| crystal | space group | system | expt. | functional | remark | computed energy gap [eV] |
|---|---|---|---|---|---|---|
| SnGe₂ | P3̄m1 | +1% biaxial strain parallel to (0001), zero out-of-plane strain | - | HSE12 | - | 0.00 |
| MgGeSb2O8 | C2/m | - | - | HSE06 | - | 2.52 |
| AgTaS3 | Cmcm | - | - | PBEsol | - | 0.00 |
| LaAu₂ZnGe | I4̄m2 | - | - | HSE06 | - | 0.00 |
| Mg₂CdZnO₄ | R3m | - | - | HSE06 | - | 3.10 |
| α-hafnium nitride chloride | - | - | HfNCl (β, R-3m): band gap = 3.5 eV (indirect, approximate) | HSE06+D3(BJ) | - | 3.26 |
| Ti₃MoRu₂ | P4/mmm | - | - | LDA | - | 0.00 |
| Al₄N₃As | R3̄m | - | - | r2SCAN+rVV10 | - | 0.00 |
| RuAl₂ | Fddd | (001) biaxial strain, ε = -1% | unstrained RuAl2 (Fddd): band gap = 0.3 eV (polycrystal, 95% dense, Arrhenius fit of resistivity above 500 K) | WC | doubtful: the gap is so narrow that the bands may be crossed or inverted | 0.02 |
| In4GaPAs4 | R3m | +3% biaxial strain in the (0001) plane | - | HSE06 | - | 0.30 |
| TiWGe | I4mm | - | - | HSE06 | - | 0.00 |
| MnFe2Pt3 | P4/mmm | - | - | HSE03 | not the ground state | 0.00 |
| silica (SiO₂) | P2₁/c | +1.5% biaxial strain parallel to (100), zero out-of-plane strain | unstrained SiO2 (quartz, P3121): band gap = 9.0 eV (approximate) | DD-r2SCANH | - | 10.50 |
| AlRh₂Ni | P4/mmm | - | - | HISS | - | 0.00 |
| Mg₄Se₃O | P4̄3m | in the Mg₄Te₃O lattice | - | r2SCAN0 | - | 2.58 |
| Sn3Pb3C4Ge2 | Cm | - | - | HSE06 | - | 0.00 |